{"compound": "Bi2Te3", "system": "sheet", "method": "HSE06@PBE", "calculated E_gap [eV]": 1.37}
{"compound": "WMoS4", "space_group": "P-6m2", "system": "+3% biaxial strain in the (0001) plane, other dimensions held", "method": "PBE+D3(BJ)", "energy difference ΔE with respect to the unstrained lattice [meV/atom]": 26.32, "direction-averaged in-plane stress σip (positive for tension) [GPa]": 7.896}
{"compound": "Na₆CTe", "space_group": "P6̄m2", "system": "constrained to the Na₆CSe lattice", "method": "GGA-PBEsol", "mean nearest-neighbour (NN) spacing [Å]": 2.606, "mean distance between the tellurium site and the 11 closest atoms [Å]": 3.186}
{"compound": "cerium monosilicide (CeSi)", "space_group": "Pnma", "system": "uniaxial strain ε = -2% along [010]", "method": "GGA-PBE", "average volume per atom [Å3/atom]": 23.0, "lab value": "unstrained CeSi (Pnma): volume 24.42 Å³/atom (diffraction)"}
{"compound": "α-calcium pentafluoroaluminate", "system": "+1.5% shear deformation between [001] and [010]", "method": "PBE+D3(BJ)", "energy difference ΔE with respect to the unstrained lattice [meV/atom]": 0.537, "σ_shear [GPa]": 0.851}
{"compound": "Eu₂PdGa₁₀", "space_group": "I4/mmm", "method": "PBE+U", "magnetic moment per atom [μB per atom]": 0.00}
{"compound": "TiSnSe4", "space_group": "P-3m1", "method": "SCAN", "remark": "doubtful: it includes the strain energy of another functional's geometry", "formation energy per atom [eV/atom]": -0.76}
{"compound": "In₂PSb", "space_group": "P4̄m2", "method": "GGA-PBE", "incompressibility [GPa]": 46}
{"compound": "YRh2", "space_group": "Fd-3m", "system": "-1.5% biaxial strain in the (001) plane", "method": "GGA-PBEsol", "density ρ [g/cm^3]": 9.603, "mean nearest-neighbour (NN) spacing [Å]": 2.746, "shortest Y–X distance (X in the first shell) [Å]": 3.050, "maximum distance from Y to its first-shell neighbors [Å]": 3.212, "lattice strain Δd/d0 of the (001) planes [%]": 1.722}
{"compound": "Cu₃TeS₃Cl", "space_group": "R3m", "system": "+1% biaxial strain parallel to (112̄0)", "method": "GGA-PBE", "cell parameter a [Å]": 7.483, "c-axis lattice parameter [Å]": 10.42, "density ρ [g/cm^3]": 4.476, "mean nearest-neighbour (NN) spacing [Å]": 2.336, "shortest Cu–X distance (X in the first shell) [Å]": 2.292, "maximum distance from Cu to its first-shell neighbors [Å]": 2.477, "lab value": "unstrained Cu3TeS3Cl (R3m): a = 7.361, c = 10.401 Å (293 K, diffraction)"}
{"compound": "Ga₅AlN₆", "space_group": "P3m1", "system": "constrained to the In₅AlN₆ lattice", "method": "AM05", "calculated minimum vertical band gap [eV]": 0.447}
{"compound": "β-Si3N4", "space_group": "P63/m", "system": "+2% uniaxial strain along [0001], other dimensions held", "method": "SevenNet-0 (machine-learned potential)", "energy difference ΔE with respect to the unstrained lattice [meV/atom]": 6.088, "uniaxial tensile stress (negative in compression) [GPa]": 9.054}
{"compound": "CoPtCu", "space_group": "P3m1", "method": "GGA-PBE", "magnetic moment per atom [μB per atom]": 0.65}
{"compound": "Pb₂STe", "space_group": "P4/mmm", "method": "GGA-PBE", "remark": "doubtful: it includes the strain energy of another functional's geometry", "formation energy per atom [eV/atom]": -0.38}
{"compound": "silica (SiO₂)", "space_group": "P6₂22", "system": "+2.25% shear deformation between [11̄00] and [112̄0]", "method": "GGA-PBEsol", "calculated E_gap [eV]": 5.60, "lab value": "unstrained SiO2 (quartz, P3121): band gap 9.0 eV (approximate)"}
{"compound": "ZrS2", "space_group": "P42/nmc", "method": "GGA-PBEsol", "ΔE (vs. Fm3̄m phase) [meV/atom]": -55.57}
{"compound": "thenardite (Na2SO4)", "space_group": "Fddd", "system": "+1.5% biaxial strain in the (001) plane", "method": "rSCAN", "remark": "doubtful", "reciprocal of the direction-averaged inverse hole effective mass [mₑ]": 4.803}
{"compound": "BiSbSeTe₂", "space_group": "Pm", "method": "PET-OMAD-S+D3(BJ) (machine-learned potential)", "incompressibility [GPa]": 43}
{"compound": "BaCaTi₂O₆", "space_group": "Pmm2", "method": "GGA-PBE", "lowest zone-centre optic mode frequency (negative when imaginary) [cm^-1]": 113.3, "⟨ε∞⟩": 5.363, "static refractive index n(0) averaged over directions": 2.316}
{"compound": "Fe4PtNi3", "space_group": "I4/mmm", "method": "PET-OMat-S (machine-learned potential)", "elastic constant C44 [GPa]": 124.6}
{"compound": "LuHg", "space_group": "Pm3̄m", "system": "constrained to the LuAu lattice", "method": "GGA-PBE", "incompressibility [GPa]": 111}
{"compound": "GeSiO4", "space_group": "C2", "method": "GGA-PBEsol", "cell parameter a [Å]": 4.985, "b [Å]": 8.915, "c-axis lattice parameter [Å]": 8.448, "density ρ [g/cm^3]": 2.915, "mean nearest-neighbour (NN) spacing [Å]": 1.650, "conventional unit-cell parameter β [deg]": 91.31}
{"compound": "InGaAl₂O₆", "space_group": "Cm", "system": "+3% biaxial strain parallel to (100)", "method": "GGA-PBEsol", "maximum distance from Al to its first-shell neighbors [Å]": 1.826, "lattice strain Δd/d0 of the (100) planes [%]": -3.590}
{"compound": "In₃GaS₄", "system": "atomically thin sheet", "method": "r²SCAN", "remark": "doubtful", "E_vac − E_VBM [eV]": 6.70}